DFT results

We ran GGA-PBEsol on Ca₃AuIn₃Si₂ [P6̄2m] and found that its volume per atom is 22.4 Å³ per atom. We ran r²SCAN on Sc₂Ir₃In₂ [Cm] and found that its volume per atom is 18.5 Å³ per atom. When Mn₂Fe₂Co [R3̄m] is calculated with r²SCAN, the volume per atom is 10.1 Å³ per atom. When Cd3HgS4 [Amm2] is calculated with WC, the volume per atom is 24.6 Å³ per atom. When NaSbS₂ [C2/m] is calculated with GGA-PBEsol, the volume per atom is 22.3 Å³ per atom. As measured, NaSbS2 (P-1) has a volume of 23.95 Å³/atom (diffraction). When Co₂NiAl₅ [I4mm] is calculated with SevenNet-0 (machine-learned potential), the volume per atom is 12.6 Å³ per atom. We ran PET-OMat-S (machine-learned potential) on Si₈Ge₃C₃Sn₂ [Pm] and found that its volume per atom is 18.3 Å³ per atom. We ran MACE-MPA-0+D3(BJ) (machine-learned potential) on Ca2HgBr6 [C2/m] and found that its volume per atom is 31.2 Å³ per atom. We ran r²SCAN on In₅NP₂As₂ [Cm] and found that its volume per atom is 24.3 Å³ per atom. When pyroxene-type BiGaO₃ is calculated with r²SCAN, the volume per atom is 13.9 Å³ per atom. When Ag₅Au₂ [C2/m] is calculated with GGA-PBEsol, the volume per atom is 16.7 Å³ per atom. We ran PET-OMat-S (machine-learned potential) on Ti₄TaCo₅ [P4/mmm] and found that its volume per atom is 13.4 Å³ per atom. We ran MACE-MPA-0 (machine-learned potential) on Sc₄HfNi₅ [P4/mmm] and found that its volume per atom is 16.1 Å³ per atom. When Ba₄In₄As₃P [Pm] is calculated with GGA-PBEsol, the volume per atom is 30.5 Å³ per atom. We ran r²SCAN+SOC on BaMgH₄ [Cmcm] and found that its volume per atom is 13.5 Å³ per atom. When PbGe₄ [Imm2] is calculated with GGA-PBEsol, the volume per atom is 26.0 Å³ per atom.